PBEsol run on hexagonal LaB4C4 (space group P-6m2, #187), +1.2% biaxial strain in the (0001) plane finished: volume = 13.1 Å³/atom
r2SCAN run on D019 WCo3 (space group P63/mmc), +1.6% biaxial strain in the (10-10) plane (remark: doubtful) finished: volume = 11.6 Å³/atom [experiment: unstrained WCo3 (P63/mmc): volume = 11.69 Å³/atom (diffraction)]
r2SCAN run on monoclinic Be2Ge2P3Bi (space group C2, #5) finished: volume = 19.7 Å³/atom
PBEsol run on monoclinic ordered Rb0.5Na0.5PbSb0.25As0.75 (space group Cm, #8), +1% biaxial strain in the (001) plane finished: volume = 32.8 Å³/atom
PBEsol run on trigonal Ir3CuAl6 (space group P3m1, #156), -2% biaxial strain in the (0001) plane finished: volume = 15.0 Å³/atom
PBEsol run on tetragonal Y6Ga3O2 (space group I4/mmm, #139) finished: volume = 21.7 Å³/atom
MACE-MPA-0 (machine-learned potential) run on cubic BaVO3 (space group Pm-3m, #221), +3% uniaxial strain along [111] finished: volume = 13.1 Å³/atom
PET-OMat-S (machine-learned potential) run on SnSi6C3Ge4 (space group Cm) finished: volume = 16.8 Å³/atom
r2SCAN+D3(BJ) run on monoclinic ruthenium tetroxide (space group C2/c, #15), +2% biaxial strain in the (001) plane finished: volume = 15.0 Å³/atom
PET-OMat-S (machine-learned potential) run on orthorhombic SnSi2 (space group Pmna, #53), +1% uniaxial strain along [010] finished: volume = 24.5 Å³/atom
r2SCAN run on monoclinic ordered Al0.25In0.5Ga0.25P0.75Sb0.25 (space group Pm, #6), -0.8% biaxial strain in the (001) plane finished: volume = 24.8 Å³/atom
HISS run on trigonal Mn2FePd9 (space group P-3m1, #164) finished: volume = 15.1 Å³/atom